{"compound": "Sb3GaP4", "space_group": "P3m1", "method": "HSE06 hybrid DFT", "average volume per atom [Å³ per atom]": 31.9}
{"compound": "Sr2Ag2CoO2S2", "space_group": "I4/mmm", "method": "PBEsol+SOC", "theoretical band-gap energy [eV]": 0.00}
{"compound": "Ti8NbVCo2", "space_group": "I4/mmm", "method": "PET-OMat-S (machine-learned potential)", "remark": "doubtful: it relaxed to a cell whose proportions differ from the given one's by over 8%", "transverse sound velocity vt of the polycrystalline aggregate [km s⁻¹]": 1.878, "elastic-constant Debye temperature TD [K]": 254.4}
{"compound": "Hf2CAs", "space_group": "R3m", "method": "mBEEF", "formation energy [eV atom⁻¹]": -0.99}
{"compound": "SrSiAsP", "space_group": "I212121", "method": "r2SCAN meta-GGA", "volumetric mass density [g/cm3]": 3.797, "average nearest-neighbor distance [Å]": 2.489, "a-axis length [Å]": 6.933, "b [Å]": 7.003, "cell length c [Å]": 7.985, "mean bond length at the As site for 2-fold coordination [Å]": 2.341}
{"compound": "MgCdZn2TeS3", "space_group": "Cm", "method": "HSE06 hybrid DFT", "remark": "doubtful: it includes the strain energy of another functional's geometry", "E_mix (ref. MgCdZn2S4 and MgCdZn2Te4, both Cm) [meV per atom]": 38.84}
{"compound": "LuScSe2BrCl", "space_group": "Pmm2", "method": "SevenNet-l3i5+D3(BJ) (machine-learned potential)", "remark": "without LO-TO splitting", "highest-frequency Γ mode without LO–TO splitting [cm-1]": 276}
{"compound": "ZrW2Mo5", "space_group": "I4/mmm", "system": "in the TaW2Mo5 lattice", "method": "DFT (PBEsol)", "density of states N(E) averaged over approximately EF ± 0.2 eV [states/eV per atom]": 0.523}
{"compound": "Mg2SO", "space_group": "Cmmm", "system": "+5.4% shear strain between [010] and [100]", "method": "DFT-LDA", "remark": "without LO-TO splitting", "highest-frequency Γ mode without LO–TO splitting [cm-1]": 556}
{"compound": "Cs2AgYCl6", "space_group": "Fm-3m", "system": "in the Cs2AgSbCl6 lattice", "method": "HSE06 hybrid DFT", "theoretical minimum direct band gap [eV]": 5.798}
{"compound": "Sr2Zn2GeSn", "space_group": "P-6m2", "method": "PBEsol+D3(BJ)", "density of states N(E) averaged over approximately EF ± 0.2 eV [states/eV per atom]": 0.282}
{"compound": "RbHS", "space_group": "P21/m", "system": "in the CsHS lattice", "method": "HSEsol", "theoretical minimum direct band gap [eV]": 3.857}
{"compound": "Ga2AlP2N", "space_group": "Imm2", "method": "r2SCAN meta-GGA", "average volume per atom [Å³ per atom]": 16.6}
{"compound": "chalcopyrite CuBS2", "system": "biaxially strained by +1.5% in the (100) plane", "method": "WC", "average volume per atom [Å³ per atom]": 14.1}
{"compound": "CdZnPb2As4", "space_group": "I-4", "method": "AM05", "remark": "doubtful: it includes the strain energy of another functional's geometry", "formation energy [eV atom⁻¹]": 0.03}
{"compound": "YAgPb2S4", "space_group": "P2/m", "method": "DFT (PBEsol)", "average volume per atom [Å³ per atom]": 23.0}
{"compound": "BeCd2ZnTe4", "space_group": "R3m", "method": "DFT (PBEsol)", "elastic constant C13 [GPa]": 30.65, "elastic constant C33 [GPa]": 92.08, "elastic constant C44 [GPa]": 16.30, "Voigt-Reuss-Hill Poisson ratio ν_VRH": 0.321, "vL (polycrystal) [km s⁻¹]": 3.531, "transverse sound velocity vt of the polycrystalline aggregate [km s⁻¹]": 1.814}
{"compound": "CdSnO3", "space_group": "Cmcm", "system": "in the SrSnO3 lattice", "method": "r2SCAN meta-GGA", "remark": "without LO-TO splitting", "highest-frequency Γ mode without LO–TO splitting [cm-1]": 601}
{"compound": "InAl2N3", "space_group": "I-4m2", "system": "at 20 GPa", "method": "PET-OMat-S (machine-learned potential)", "average volume per atom [Å³ per atom]": 11.1}
{"compound": "Sr2CaAg", "space_group": "P4mm", "method": "SevenNet-0 (machine-learned potential)", "average volume per atom [Å³ per atom]": 39.1}
{"compound": "LiNbO3-type MgSiO3", "system": "at p = 1.5 GPa", "method": "r2SCAN meta-GGA", "average volume per atom [Å³ per atom]": 8.3, "measured": "MgSiO3 (Pbca) at ambient pressure: volume = 10.43 Å³/atom (diffraction)"}
{"compound": "FeNi5", "space_group": "P-6m2", "method": "OFR2", "formation energy [eV atom⁻¹]": 0.01}
{"compound": "B20 RuGe", "space_group": "P213", "system": "+2.25% biaxial strain in the (111) plane", "method": "LAK", "theoretical band-gap energy [eV]": 0.20, "measured": "unstrained RuGe (B20 cubic, P213): band gap = 0.15 eV (ceramic, electrical resistivity)"}
{"compound": "SrLaAg2Sb2", "space_group": "P-3m1", "method": "DFT (PBEsol)", "elastic constant C33 [GPa]": 56.98, "elastic constant C44 [GPa]": 31.30, "unscreened plasma energy averaged over polarisation directions [eV]": 2.710, "in-plane Drude plasma frequency [eV]": 3.124, "direction-averaged ρλ [10⁻¹⁶ Ω m²]": 30.69, "in-plane ρλ product [10⁻¹⁶ Ω m²]": 23.93}
{"compound": "ScBiO3", "space_group": "Cc", "method": "MACE-MPA-0 (machine-learned potential)", "average volume per atom [Å³ per atom]": 14.3, "measured": "ScBiO3 (C2): volume = 13.73 Å³/atom (diffraction)"}
{"compound": "Ag3Sn4", "space_group": "R-3m", "method": "SevenNet-l3i5 (machine-learned potential)", "remark": "without LO-TO splitting", "highest-frequency Γ mode without LO–TO splitting [cm-1]": 147}
{"compound": "PbMgSSe", "space_group": "R3m", "method": "SCAN", "remark": "doubtful: it includes the strain energy of another functional's geometry", "formation energy [eV atom⁻¹]": -1.01}
{"compound": "Y2Hf2GeSi", "space_group": "P4mm", "method": "HSE06 hybrid DFT", "remark": "doubtful: it includes the strain energy of another functional's geometry", "formation energy [eV atom⁻¹]": -0.72}
{"compound": "Mg3BN3", "space_group": "P4/mmm", "method": "r2SCAN meta-GGA", "remark": "without LO-TO splitting", "highest-frequency Γ mode without LO–TO splitting [cm-1]": 1777}
{"compound": "Al4HfTiO10", "space_group": "Amm2", "method": "HSE06 hybrid DFT", "a-axis length [Å]": 9.950, "b [Å]": 3.606, "cell length c [Å]": 9.427, "volumetric mass density [g/cm3]": 4.853, "average nearest-neighbor distance [Å]": 1.861}
{"compound": "Rb2CdGeSe4", "space_group": "I-42m", "system": "in the K2CdGeSe4 lattice", "method": "r2SCAN meta-GGA", "theoretical band-gap energy [eV]": 2.09}
{"compound": "Rb2Cd2OSe2", "space_group": "C2/m", "method": "DFT (PBEsol)", "average volume per atom [Å³ per atom]": 26.5}